Computed values

With revPBE, we obtain for WMo [Cmme] (+3% biaxial strain in the (100) plane) a density of electronic states g(E) within roughly 0.2 eV on either side of the Fermi level of 0.566 states/eV per atom and a ⟨vF⟩ of 6.815 10⁵ m/s.

Calculations on a nanosheet of VSn3S8 with WC yield a density of electronic states g(E) within roughly 0.2 eV on either side of the Fermi level of 0.337 states/eV per atom, a near-EF spin polarization of 94.65 % and a maximum site-projected spin moment of 0.864 μ_B.

Calculations on GeInSbS4 [I-4m2] with MACE-MPA-0 (machine-learned potential) yield a formation energy of -0.23 eV per atom.

Calculations on Zr2Si4C5Ge [P3m1] with r2SCAN+rVV10 yield a density of electronic states g(E) within roughly 0.4 eV on either side of the Fermi level of 0.111 states/eV per atom.

With HSE06@PBE, we obtain for SnCO4 [Cc] (+2% biaxial strain in the (001) plane) a calculated minimum direct band gap of 4.188 eV.

With LDA, we obtain for PdRh2O4 [Fd-3m] (remark: doubtful) a density of electronic states g(E) within roughly 0.4 eV on either side of the Fermi level of 0.835 states/eV per atom.

Calculations on PbAlGeH [P3m1] with PET-MAD-S 1.6 (machine-learned potential) (remark: doubtful: it relaxed to a cell whose proportions differ from the given one's by over 8%; without LO-TO splitting) yield a top zone-centre optical mode of 1453 cm^-1.

In the lab, AlCu (η2, C2/m) shows a formation enthalpy of -39.9 kJ/mol. Calculations on AlCu [P63/mmc] with PET-OMat-S (machine-learned potential) yield a formation energy of -0.15 eV per atom.

With r2SCAN, we obtain for Ti2TaNbN4 [R3m] (-0.8% biaxial strain in the (0001) plane) an out-of-plane strain normal to (0001) of 0.865 %.

Calculations on SrCaO2 [Pnma] with MACE-MPA-0 (machine-learned potential) yield a θD from elastic constants of 411.7 K.

Calculations on Cs2PbSnBr6 [Fm-3m] (-0.8% uniaxial strain along [001]) with r2SCAN yield a crystallographic density Dx of 4.397 g/cm3, a ⟨dNN⟩ of 3.155 Å, a shortest Cs nearest-neighbour distance of 4.145 Å, a largest Cs–ligand distance in the first coordination shell of 4.164 Å and an average strain perpendicular to the loading direction of 0.104 %.

With PBEsol, we obtain for PdNiGeSi [Pm] (+4.5% biaxial strain in the (001) plane) a largest Ni–ligand distance in the first coordination shell of 3.005 Å and an out-of-plane strain normal to (001) of -4.987 %.

Calculations on diplatinum silicide [P63/mmc] (at 6 GPa) with LDA yield a density of electronic states g(E) within roughly 0.2 eV on either side of the Fermi level of 0.398 states/eV per atom.

Calculations on GaAlO3 [R3c] (-1.5% biaxial strain in the (0001) plane) with PET-OMat-S+D3(BJ) (machine-learned potential) yield an average volume per atom of 9.0 Å^3/atom.

With PBE+U, we obtain for Cs4Rb2Mn2O5 [C2/m] a calculated k-mesh bandgap (can be wider than the actual bandgap, values under 0.1 eV given as 0) of 0.81 eV.

Calculations on Sr3Ti2ZrO9 [P4/mmm] with PBEsol yield a calculated minimum direct band gap of 1.993 eV.

With r2SCAN, we obtain for Pd [Fm-3m] (-0.5% uniaxial strain along [111]) a density of electronic states g(E) within roughly 0.2 eV on either side of the Fermi level of 2.071 states/eV per atom, a ⟨vF⟩ of 2.888 10⁵ m/s, a strain energy Es of 0.175 meV atom⁻¹ and a uniaxial stress (tension positive) of -0.809 GPa.

With PBEsol0, we obtain for GeSiO3 [Amm2] a calculated minimum direct band gap of 4.648 eV.

Calculations on TiMo [Pm-3m] with r2SCAN yield a density of electronic states g(E) within roughly 0.2 eV on either side of the Fermi level of 1.718 states/eV per atom, a ⟨vF⟩ of 4.267 10⁵ m/s and a structural energy difference relative to the Cmmm form of 65.13 meV atom⁻¹.

Calculations on SnSiS4 [C2] with RPBE yield a me* of 0.78 m_0.

With PET-OMat-S (machine-learned potential), we obtain for Hf4ZrC5 [I4/mmm] (+1.5% biaxial strain in the (001) plane, other dimensions held) a strain energy Es of 10.01 meV atom⁻¹ and a ⟨σ∥⟩ (tension positive) of 8.190 GPa.

Experimentally, unstrained Au5Sn (R32) has a volume of 17.88 Å³/atom (diffraction). Calculations on Au5Sn [R32] (+0.8% biaxial strain in the (10-10) plane) with PBEsol yield an average volume per atom of 17.9 Å^3/atom.

Calculations on CaF2-type cobalt disilicide (+4.5% shear strain between [110] and [001]) with PBE yield a ⟨dNN⟩ of 2.301 Å, a shortest Si nearest-neighbour distance of 2.301 Å and a largest Si–ligand distance in the first coordination shell of 2.339 Å.

In experiments on Ge (Fd-3m), the shear modulus is 56.4 GPa (isotropic-solid value) and the Young's modulus is 141 GPa (orientation average). With r2SCAN, we obtain for germanium [I4/mmm] (remark: doubtful) an arithmetic mean of the Voigt and Reuss shear moduli of 42.16 GPa, an aggregate Young's modulus Y (VRH) of 103.9 GPa, an elastic stiffness coefficient c11 of 114.2 GPa, an elastic stiffness coefficient c12 of 43.46 GPa, an elastic stiffness coefficient c13 of 30.68 GPa and an elastic stiffness coefficient c33 of 145.8 GPa.